tricobalt boride (space group Pnma) by rev-vdW-DF2 -> volume 9.2 Å³ per atom; vs measured: volume 9.54 Å³/atom (diffraction)
Th3P4-type hafnium(IV) nitride by rev-vdW-DF2 -> volume 10.7 Å³ per atom; vs measured: volume 10.75 Å³/atom (diffraction)